{"compound": "platinum dibismuthide", "space_group": "P-3m1, no. 164", "system": "initially P-3m1", "method": "PBE", "density of states within about 0.2 eV of the Fermi energy [states/eV per atom]": 0.642, "relative energy vs. the Pa-3 polymorph [meV atom⁻¹]": 43.35}
{"compound": "VRu5Co4", "space_group": "P4/mmm", "method": "PET-OMat-S (machine-learned potential)", "c11 [GPa]": 208.2, "c12 [GPa]": 255.3, "c13 [GPa]": 182.7, "c33 [GPa]": 290.3, "c44 [GPa]": 116.3}
{"compound": "silicon dioxide", "space_group": "Ima2, no. 46", "method": "HSE06@PBE", "calculated Eg^dir [eV]": 7.596, "experiment": "SiO2 (P42/mnm): optical gap 8.75 eV (single crystal, 290 K, optical absorption threshold)"}
{"compound": "PbHfSr2O6", "space_group": "Fm-3m, no. 225", "method": "PBEsol", "remark": "doubtful", "hole effective mass (harmonic mean over directions) [m₀]": 1.208}
{"compound": "NaCl-type cadmium sulphide", "method": "PET-MAD-S 1.6 (machine-learned potential)", "E_form [eV/atom]": -0.8, "experiment": "CdS (hexagonal, P63mc): formation enthalpy -161.9 kJ/mol"}
{"compound": "WMoS2Se2", "space_group": "P-6m2", "method": "GFN1-xTB (tight binding)", "remark": "doubtful: it relaxed to a cell whose proportions differ from the given one's by over 8%", "hole effective mass (harmonic mean over directions) [m₀]": 1.087, "arithmetic mean of the Voigt and Reuss shear moduli [GPa]": 33.05, "Hill-averaged Young's modulus [GPa]": 82.72, "c11 [GPa]": 166.1, "c12 [GPa]": 30.75}
{"compound": "Cd2LaKO4", "space_group": "P4/mmm, no. 123", "system": "+0.5% axial strain in the [100] direction", "method": "PBE+D3", "density of states within about 0.2 eV of the Fermi energy [states/eV per atom]": 0.088}
{"compound": "MoNbN2", "space_group": "P-6m2, no. 187", "system": "at p = 5 GPa", "method": "r2SCAN", "calculated VBM–CBM gap [eV]": 0.0}
{"compound": "HgY", "space_group": "Pm-3m, no. 221", "method": "optB88-vdW", "remark": "without LO-TO splitting", "top zone-centre optical mode [cm⁻¹]": 95}
{"compound": "InCu2Ag", "space_group": "F-43m, no. 216", "method": "PBEsol", "mean atomic volume [Å^3/atom]": 15}
{"compound": "BiNbO4", "space_group": "I-4m2", "system": "at 5 GPa", "method": "RPBE", "calculated VBM–CBM gap [eV]": 1.0, "experiment": "BiNbO4 (phase not stated) at ambient pressure: band gap 2.6 eV"}
{"compound": "ordered Mg2Ge0.5Si0.5O4", "space_group": "P3m1, no. 156", "system": "+0.75% isotropic strain within the (10-10) plane", "method": "SevenNet-l3i5 (machine-learned potential)", "mean atomic volume [Å^3/atom]": 11}
{"compound": "chalcopyrite magnesium silicon nitride", "space_group": "I-42d, no. 122", "system": "+0.5% axial strain in the [001] direction", "method": "SCAN", "calculated Eg^dir [eV]": 4.254, "experiment": "MgSiN2 (Pna21): smallest direct gap 6.35 eV (film, optical transmittance)"}
{"compound": "ordered LiGa0.5Al0.5Ge", "space_group": "F-43m, no. 216", "method": "PET-OMat-S (machine-learned potential)", "isotropic aggregate VS [km s⁻¹]": 3.501, "Debye temperature from elastic wave velocities [K]": 436.6}
{"compound": "ordered Sn0.5Ge0.25Si0.25O2", "space_group": "Cmmm, no. 65", "system": "-1% isotropic strain within the (010) plane", "method": "PBEsol", "lowest zone-center optical phonon frequency (negative if imaginary) [cm⁻¹]": 106.5, "average electronic part of the relative permittivity": 4.241, "mean long-wavelength refractive index": 2.059}
{"compound": "ordered Hf0.5Ti0.5SiO4", "space_group": "Immm, no. 71", "method": "r2SCAN", "lowest zone-center optical phonon frequency (negative if imaginary) [cm⁻¹]": 73.76}
{"compound": "Ag3Zn", "space_group": "Cmmm, no. 65", "method": "PET-MAD-S 1.6 (machine-learned potential)", "E_form [eV/atom]": 0.0}
{"compound": "Bi3AlSc2", "space_group": "P-6m2, no. 187", "method": "PBE", "cell length a [Å]": 4.354, "unit-cell parameter c [Å]": 10.19, "ρ [g/cm³]": 7.382, "avg. NN distance rNN [Å]": 3.013}
{"compound": "Sn8Ag5Au3", "space_group": "Pm, no. 6", "method": "PBEsol", "mean atomic volume [Å^3/atom]": 22}
{"compound": "zinc-blende aluminium phosphide", "space_group": "F-43m, no. 216", "method": "PBEsol", "remark": "without LO-TO splitting", "top zone-centre optical mode [cm⁻¹]": 435, "experiment": "zone-centre TO phonon 439 cm⁻¹ (sphalerite, 298 K)"}
{"compound": "ordered Ba0.5Sr0.5HfO3", "space_group": "P4/mmm, no. 123", "system": "+2% strain along [110], no Poisson relaxation", "method": "PBEsol", "calculated Eg^dir [eV]": 3.704}
{"compound": "NiPtFe2", "space_group": "Cmmm, no. 65", "system": "-3% biaxial strain in (010), no Poisson relaxation", "method": "MACE-MPA-0 (machine-learned potential)", "elastic strain energy [meV atom⁻¹]": 32.45, "mean biaxial stress (tension positive) [GPa]": -14.53}
{"compound": "AlAgC2O6", "space_group": "R-3, no. 148", "method": "BLYP", "remark": "doubtful", "hole effective mass (harmonic mean over directions) [m₀]": 3.140}
{"compound": "cubic hafnium monoboride", "method": "vdW-DF-cx", "remark": "without LO-TO splitting", "top zone-centre optical mode [cm⁻¹]": 468}
{"compound": "CoFe2O4", "space_group": "Fd-3m", "method": "optB86b-vdW", "density of states within about 0.4 eV of the Fermi energy [states/eV per atom]": 0.794, "DOS spin polarization near EF [%]": -90.69, "highest spin moment of any atom [μB]": 2.243}
{"compound": "Bi3SbTe6", "system": "2D form", "method": "optB86b-vdW", "remark": "doubtful: it includes the strain energy of another functional's geometry", "E_form [eV/atom]": -0.1}
{"compound": "ordered In0.5GaAl0.5O3", "space_group": "R3, no. 146", "system": "+3% axial strain in the [1-100] direction", "method": "PBEsol", "elastic strain energy [meV atom⁻¹]": 6.755, "uniaxial tensile stress (negative in compression) [GPa]": 7.155}
{"compound": "scheelite zirconium germanate", "method": "SevenNet-l3i5 (machine-learned potential)", "E_form [eV/atom]": -2.5}
{"compound": "zirconium monocarbide", "space_group": "P6_3/mmc, no. 194", "system": "at p = 10 GPa", "method": "PET-OMat-S (machine-learned potential)", "remark": "without LO-TO splitting", "top zone-centre optical mode [cm⁻¹]": 625}
{"compound": "Sn3ZrTe8", "space_group": "R-3m, no. 166", "method": "PET-OMAD-S (machine-learned potential)", "arithmetic mean of the Voigt and Reuss shear moduli [GPa]": 11.34, "Hill-averaged Young's modulus [GPa]": 30.03, "c11 [GPa]": 47.51, "c12 [GPa]": 22.12, "c13 [GPa]": 20.43, "c33 [GPa]": 36.62}
{"compound": "spinel nickel germanate", "system": "+0.75% isotropic strain within the (001) plane", "method": "r2SCAN", "total magnetic moment per atom [μ_B/atom]": 0.6}
{"compound": "GeTiO3", "system": "2D form", "method": "HSE06", "calculated VBM–CBM gap [eV]": 2.8}